AsVO4 (Cmcm, no. 63) was studied in r2SCAN+rVV10, where its total magnetic moment per atom equals 0.33 Bohr magnetons per atom.
Within rev-vdW-DF2, Cu3PSb (P-6m2, no. 187) (remark: doubtful: it includes the strain energy of another functional's geometry) is found to have a ΔEf of 0.21 eV atom⁻¹.
Within GGA-PBEsol, V2H (I4_1/amd, no. 141) (-1% biaxial strain in the (001) plane) (remark: doubtful) is found to have an energy relative to the unstrained structure of 2.280 meV/atom.
Li2AsPS6 (Cm, no. 8) (+1% biaxial strain in the (100) plane) was studied in r²SCAN, where its longest As–neighbour distance in the first coordination sphere equals 2.265 Å and its relative change in the (100) interplanar spacing equals -0.365 %.
Within GGA-PBEsol, MgZnO2 (C2/m) (+2% uniaxial strain along [010]) is found to have a static relative permittivity of 18.1.
In2AlAs2Sb (P3m1, no. 156) (at 6 GPa) was studied in SevenNet-0 (machine-learned potential), where its mean atomic volume equals 26.8 Å³/atom.
Within LDA, Ga2SeS (P3m1, no. 156) (remark: doubtful: it includes the strain energy of another functional's geometry) is found to have an energy difference ΔE with respect to the P-6m2 ordered configuration of 0.011 meV/atom.
Within GW (G0W0 from PBE), ZrTiO4 (I-4m2, no. 119) (+4.5% biaxial strain in the (001) plane, other dimensions held) is found to have a computed direct band gap of 3.595 eV. As measured, unstrained ZrTiO4 (alloy, Pbcn) has a band gap of 3.65 eV (diffuse reflectance at room temperature).
PdSi (Pmmn) (on the lattice of NiSi) was studied in PET-OMat-S (machine-learned potential) (remark: without LO-TO splitting), where its highest-frequency Γ mode without LO–TO splitting equals 514 cm-1.
LuScTa2O8 (P2) was studied in rSCAN, where its computed direct band gap equals 4.568 eV.
Within LDA, a sheet of Sn3BiSb5Te12 is found to have an ionization potential of 5.24 eV.
Within r2SCAN+D4, NaCl-type LaS (at 2 GPa) is found to have a computed electronic band gap of 0.00 eV. In the lab, LaS (Fm-3m) at ambient pressure shows a band gap of 0 eV (a metal, no gap).